Simulation summary

formula & symmetry & case & theory & remark & result & experiment \\
\hline
AgAlO2 & Pna21 & -3.6% biaxial strain in the (001) plane, other dimensions held & r2SCAN meta-GGA & without LO-TO splitting & highest Γ-point phonon frequency 931 1/cm & unstrained AgAlO2 (3-layer polytype, R-3m): highest zone-centre phonon = 711 cm⁻¹ (powder, Raman) \\
Ba3Lu4O9 & R32 & +1.8% shear strain between [11-20] and [1-100] & DFT (PBEsol) & - & total energy per atom referenced to zero strain 0.945 meV per atom; shear component of the stress tensor 1.059 GPa & - \\
Ag4 Ca3 Sr3 Zn2 & C2/m, no. 12 & - & r²SCAN+D3(BJ) & - & density of states within about 0.4 eV of the Fermi energy 0.692 states/eV per atom; E_mix (ref. Ca3Ag2Zn and Sr3Ag2Zn, both Cmmm) 18.98 meV per atom & - \\
Li1 Mg1 P1 & R-3m, no. 166 & - & DFT (PBEsol) & without LO-TO splitting & highest Γ-point phonon frequency 373 1/cm & - \\
As1 Ga3 In1 P3 & R3m, no. 160 & -0.5% equibiaxial strain in (0001) & r2SCAN meta-GGA & - & total energy per atom referenced to zero strain 0.600 meV per atom; average in-plane stress (tensile positive) -0.873 GPa & - \\
Cd1 Cl4 Na2 & Cmmm, no. 65 & - & PBEsol+D3(BJ) & without LO-TO splitting & highest Γ-point phonon frequency 232 1/cm & - \\
As1 F8 Mg1 O2 V1 & Cm, no. 8 & - & DD-RSH-CAM & - & calculated bandgap 8.0 eV & - \\
white P & P-1 & at 1 GPa & r²SCAN+D3(BJ) & - & atomic volume 24 A^3/atom & P (P-1) at ambient pressure: volume = 26.47 Å³/atom (158 K, diffraction) \\
HfTe2 & P63mc & +1% biaxial strain in the (0001) plane & rVV10 & - & softest optical mode frequency at q = 0 (negative if unstable) 16.50 1/cm & - \\
Ag1 Cu2 Pd3 & P-3m1, no. 164 & [11-20]–[0001] shear strain: +3.6% & r2SCAN meta-GGA & without LO-TO splitting & highest Γ-point phonon frequency 246 1/cm & - \\
Al1 Zr4 & I4/m, no. 87 & - & HSE06 hybrid DFT & - & C33 132.1 GPa; C44 59.04 GPa; Poisson's ratio (Voigt–Reuss–Hill average) 0.295; longitudinal sound speed in the polycrystalline material 5.068 km s⁻¹; S-wave velocity of the polycrystalline material 2.735 km s⁻¹; θD^el 325.8 K & - \\
Ge2 N3 P1 & P2_1, no. 4 & - & SCAN+rVV10 & doubtful: it includes the strain energy of another functional's geometry & E_mix (ref. GeN2 and GeP2, both Pa-3) 186.9 meV per atom & - \\
Bi1 Ca2 O6 Sc1 & R3, no. 146 & [0001]–[11-20] shear strain: +1.12% & GW (G0W0 from HSE06) & - & calculated minimum direct band gap 4.861 eV & - \\
germanium diphosphide (GeP2) & Pa-3, no. 205 & - & r2SCAN meta-GGA & - & resistivity ρ at 300 K 16 μΩ cm & - \\
Br1 Cl5 Cs3 Lu1 & P1, no. 1 & - & PET-MAD-S 1.6 (machine-learned potential) & - & Hill shear modulus 4.60 GPa; E_Hill 12.40 GPa; Poisson's ratio (Voigt–Reuss–Hill average) 0.346; longitudinal sound speed in the polycrystalline material 2.328 km s⁻¹; S-wave velocity of the polycrystalline material 1.130 km s⁻¹; θD^el 112.2 K & - \\
ordered Ga0.25Al0.75N & C2/m, no. 12 & - & PET-OMat-S (machine-learned potential) & - & atomic volume 9 A^3/atom & - \\